{"formula": "NbMoO5F", "sg": "No. 6", "xc": "r2SCAN+rVV10", "atomic volume [Å^3/atom]": 12.4}
{"formula": "Cr3Rh5", "sg": "No. 38", "xc": "r2SCAN", "maximum on-site magnetic moment [Bohr magnetons]": 2.80, "saturation magnetization [T]": 0.19, "unsigned degree of spin polarisation at EF [%]": 10, "magnetic energy difference ΔE = E_other − EFM (lowest-energy other order) [meV per magnetic atom]": -261}
{"formula": "VIrSi", "sg": "No. 62", "xc": "r2SCAN+rVV10", "heat of formation [eV per atom]": -0.79}
{"formula": "MgCdTeSe", "sg": "No. 160", "xc": "r2SCAN+rVV10", "net spin moment [μB per atom]": 0.00}
{"formula": "HfInBiSe", "sg": "P4/nmm", "xc": "r2SCAN+rVV10", "net spin moment [μB per atom]": 0.00}
{"formula": "Mg3Co2Ru", "sg": "No. 227", "case": "double counting: fixed, bands: r2scan, kelvin: 600", "xc": "r2SCAN+DMFT at 600 K with a fixed double counting, paramagnetic", "DMFT bandgap Eg in the PM phase [eV]": 0.0, "m*/m_DFT from DMFT": 1.50, "DMFT-calculated electronic heat capacity coefficient per f.u. [mJ/(mol K²)]": 24.7, "maximum persistent local moment μ_loc (one Cartesian component, paramagnetic DMFT) [Bohr magnetons]": 0.36, "largest DMFT instantaneous on-site magnetic moment (z component) [Bohr magnetons]": 1.44}
{"formula": "TaNbOs8", "sg": "C2", "xc": "r2SCAN", "ρ [g/cm³]": 20.24, "ΔE vs. competing phases [meV per atom]": 12, "atomization energy per atom [eV per atom]": 7.99, "Fermi-level density of states [per eV per atom]": 0.55}
{"formula": "Al4SiC4", "sg": "P63mc", "xc": "r2SCAN", "heat of formation [eV per atom]": -0.09}
{"formula": "HfNbS", "sg": "No. 129", "xc": "r2SCAN", "bulk modulus B0 [GPa]": 94}
{"formula": "BaLa5Ga3", "sg": "No. 38", "xc": "r2SCAN", "ρ [g/cm³]": 5.98, "ΔE vs. competing phases [meV per atom]": 46, "atomization energy per atom [eV per atom]": 3.81, "Fermi-level density of states [per eV per atom]": 0.48}
{"formula": "InTi4N5", "sg": "No. 164", "xc": "r2SCAN", "heat of formation [eV per atom]": -1.55}
{"formula": "Rb2Sn2O3", "sg": "No. 166", "xc": "r2SCAN", "bulk modulus B0 [GPa]": 30}
{"formula": "K3OsNb2O9", "sg": "No. 164", "xc": "HSE06", "theoretical direct band gap [eV]": 1.58}
{"formula": "monoclinic BaBiO3", "sg": "C2/m", "xc": "r2SCAN", "shear modulus G [GPa]": 46, "Young's modulus E [GPa]": 122}
{"formula": "Mn2FeN2", "sg": "No. 139", "case": "double counting: fixed, bands: pbesol, kelvin: 600", "xc": "PBEsol+DMFT at 600 K with a fixed double counting, paramagnetic", "DMFT bandgap Eg in the PM phase [eV]": 0.0, "maximum persistent local moment μ_loc (one Cartesian component, paramagnetic DMFT) [Bohr magnetons]": 3.46, "largest DMFT instantaneous on-site magnetic moment (z component) [Bohr magnetons]": 3.69}
{"formula": "Sc3WO6", "sg": "Ia-3", "xc": "r2SCAN+U", "bulk modulus B0 [GPa]": 189}
{"formula": "CoSbF6", "sg": "P-1", "xc": "r2SCAN+U+rVV10", "heat of formation [eV per atom]": -2.40}
{"formula": "Cu2MoO3", "sg": "No. 12", "xc": "r2SCAN", "heat of formation [eV per atom]": -1.15}
{"formula": "Cu3Ge2Sb5", "sg": "P1", "xc": "r2SCAN+rVV10", "heat of formation [eV per atom]": 0.05}
{"formula": "CaYTi2O6", "sg": "No. 4", "xc": "r2SCAN+U", "ρ [g/cm³]": 4.67, "ΔE vs. competing phases [meV per atom]": -4}
{"formula": "GaHfSbO6", "sg": "No. 29", "xc": "r2SCAN+rVV10", "theoretical electronic band gap [eV]": 3.27}
{"formula": "FePO4", "sg": "P-1", "experiment": "FePO4 (P3121): volume 13.66 Å³/atom (293 K, diffraction)", "xc": "r2SCAN+U", "atomic volume [Å^3/atom]": 13.0}
{"formula": "Fe10O13(OH)2Br2", "sg": "No. 5", "xc": "r2SCAN+U+rVV10", "heat of formation [eV per atom]": -1.50}
{"formula": "Al2S3", "sg": "Cc", "xc": "r2SCAN", "bulk modulus B0 [GPa]": 36}